{"formula": "Ge₄SSe₂Te", "sg": "Pm, #6", "xc": "LDA", "E_form [eV/atom]": -0.25}
{"formula": "ZnGeBr₆", "sg": "R3, #146", "case": "2D slab, 1 layer", "xc": "PET-MAD-S 1.6+D3(BJ) (machine-learned potential)", "E_form [eV/atom]": -0.84}
{"formula": "InSbTe₃", "sg": "R3m, #160", "case": "2D slab, 1 layer", "xc": "PBE+D3(BJ)", "E_form [eV/atom]": -0.10}
{"formula": "CoBr2Cl", "sg": "Cmcm", "xc": "rev-vdW-DF2", "E_form [eV/atom]": -0.67}
{"formula": "Mo₄Se₃Te₅", "sg": "Cm, #8", "xc": "rVV10", "E_form [eV/atom]": -0.32}
{"formula": "Ti₂NbN₃", "sg": "I4/mmm, #139", "xc": "WC", "remark": "doubtful: it includes the strain energy of another functional's geometry", "E_form [eV/atom]": -1.69}
{"formula": "W₃MoS₆Se₂", "sg": "Cm, #8", "case": "2D slab, 1 layer", "xc": "SevenNet-l3i5+D3(BJ) (machine-learned potential)", "E_form [eV/atom]": -0.78}
{"formula": "Sn2Si2Ge3C", "sg": "Cm", "xc": "r2SCAN", "remark": "doubtful: it includes the strain energy of another functional's geometry", "E_form [eV/atom]": 0.42}
{"formula": "Zn₄SeS₃", "sg": "P4̄3m, #215", "xc": "PBEsol", "E_form [eV/atom]": -0.77}
{"formula": "HfTiO₄", "sg": "P2₁, #4", "xc": "MACE-MPA-0+D3(BJ) (machine-learned potential)", "E_form [eV/atom]": -3.47, "experiment": "HfTiO4 (orthorhombic alpha-PbO2 type, disordered, Pbcn): formation enthalpy = -2034 kJ/mol, or -3.513 eV/atom (powder, 298 K, oxide-melt solution calorimetry with tabulated oxide enthalpies)"}
{"formula": "scotlandite (PbSO₃)", "xc": "PBEsol", "E_form [eV/atom]": -1.36, "experiment": "PbSO3 (phase not stated): formation enthalpy = -669.9 kJ/mol (298 K)"}
{"formula": "SrLiSn", "sg": "P63/mmc", "xc": "SevenNet-l3i5 (machine-learned potential)", "E_form [eV/atom]": -0.55}